DFT results

[r2SCAN] WVSSe3 (P3m1), biaxially strained by +3% in the (0001) plane: net spin moment = 0.17 μ_B/atom
[LDA] MnCl2 (C2/m): largest atomic spin magnetic moment = 4.692 μB
[LDA] rock-salt GaN (Fm-3m): volume = 9.3 Å³ per atom [lab value: GaN (P63mc): volume = 11.52 Å³/atom (diffraction)]
[HSEsol] h-BN (P63/mmc), uniaxially strained by -2.4% along [1-100]: calculated VBM–CBM gap = 4.83 eV [lab value: unstrained BN (hexagonal, P63/mmc): band gap = 6.0 eV (direct)]
[PBE+U] CoFe2Gd2Si9 (Cmcm): volume = 14.5 Å³ per atom
[EAM (force field)] Al6MoTi (C2/m) (remark: doubtful: it relaxed to a cell whose proportions differ from the given one's by over 8%): bulk modulus = 51 GPa
[PBEsol] ZrGeO4 (I-4m2), under 6 GPa: volume = 12.1 Å³ per atom [lab value: ZrGeO4 (I41/a) at ambient pressure: volume = 10.41 Å³/atom (diffraction)]
[PBE] SnNi2Co3Sr (P63/mmc): heat of formation = 0.00 eV per atom
[rVV10] ordered PbTe0.5Se0.5 (Pmc21), in the unit cell of Sn2TeSe: highest Γ-point phonon frequency of the simulation cell = 146.2 cm^-1
[r2SCAN] Ba2La2V4O11 (Cmmm): largest atomic spin magnetic moment = 1.810 μB
[r2SCAN] ordered BaZr0.5Ti0.5O3 (P4/mmm): volume = 13.8 Å³ per atom
[PBE] anti-CdI2-type Ag2F: single-crystal elastic constant C33 = 183.7 GPa, single-crystal elastic constant C44 = 12.38 GPa, Poisson's ratio from the Hill-averaged bulk and shear moduli = 0.397, polycrystalline longitudinal elastic wave velocity vl = 3.509 km s⁻¹, polycrystalline transverse sound velocity = 1.449 km s⁻¹, Debye characteristic temperature from elastic data = 195.8 K
[PET-OMat-S (machine-learned potential)] La2NAs (P3m1) (remark: without LO-TO splitting): highest-frequency Γ mode without LO–TO splitting = 409 cm^-1
[r2SCAN] Ir6MoNb (P-6m2), under 2.5 GPa: electronic density of states near the Fermi level (within about 0.2 eV) = 0.436 states/eV per atom
[mBJ] AlGa3O6 (R3), +0.8% biaxial strain in the (10-10) plane: calculated direct gap Eg,dir = 5.405 eV [lab value: Al0.5Ga1.5O3 (alloy, monoclinic beta, C2/m): band gap = 5.15 eV (film, XPS energy loss onset)]
[vdW-DF-cx] ZrNb4Se9Te (P3m1): calculated VBM–CBM gap = 0.00 eV